Simulation summary

| Formula | Symmetry | measured | Method | Volume per atom [Å3/atom] |
|---|---|---|---|---|
| La2Pd3As | Fmmm | - | DFT (r2SCAN) | 22.6 |
| LaAs5 | P21/m | - | DFT (r2SCAN) | 24.4 |
| Cs5GeP3 | Pnma | volume = 37.21 Å³/atom (diffraction) | r2SCAN+rVV10 | 36.3 |
| MgSc2HfS6 | R3 | - | DFT (r2SCAN) | 21.0 |
| TiV4Ru5 | P4/mmm | - | DFT (r2SCAN) | 13.6 |
| La2Ni3OsSi4 | P-4m2 | - | DFT (r2SCAN) | 16.4 |
| CsPu(AsO4)2 | P-3 | - | r2SCAN+U | 18.8 |
| CaYPd4Ge2 | P-6m2 | - | DFT (r2SCAN) | 18.8 |
| potassium hexachloromolybdate(III) | P21/c | - | r2SCAN+U+rVV10 | 27.0 |
| Ca4LaAu5 | P4/mmm | - | DFT (r2SCAN) | 24.2 |
| NaPaP2 | R-3m | - | DFT (r2SCAN) | 24.3 |
| PbCrO4 | P21/c | volume = 14.67 Å³/atom (diffraction) | DFT (r2SCAN) | 14.7 |
| YRh2Zn3 | P6/mmm | - | DFT (r2SCAN) | 16.5 |
| LiRaAgAs2 | I-4m2 | - | DFT (r2SCAN) | 23.7 |
| BaZn2Al2 | I4/mmm | - | DFT (r2SCAN) | 22.8 |
| Na2BaPuCl8 | P2/m | - | r2SCAN+U | 30.6 |
| RbKHgCl4 | P21/m | - | r2SCAN+rVV10 | 30.9 |
| CaVO3 | C2/c | - | r2SCAN+U | 10.8 |
| Na4MoO5 | I4 | Na4MoO5 (P-1): volume = 12.72 Å³/atom (diffraction) | DFT (r2SCAN) | 12.4 |
| CaTiAs | P4/nmm | - | DFT (r2SCAN) | 21.1 |
| Hf2NiSi | P21/m | - | DFT (r2SCAN) | 16.8 |
| Rb2AuBi | Cmcm | - | r2SCAN+rVV10 | 38.2 |
| C8H15NO6 | P21 | - | r2SCAN+rVV10 | 7.8 |
| Cd3AsIBr2 | Pm | - | r2SCAN+rVV10 | 32.4 |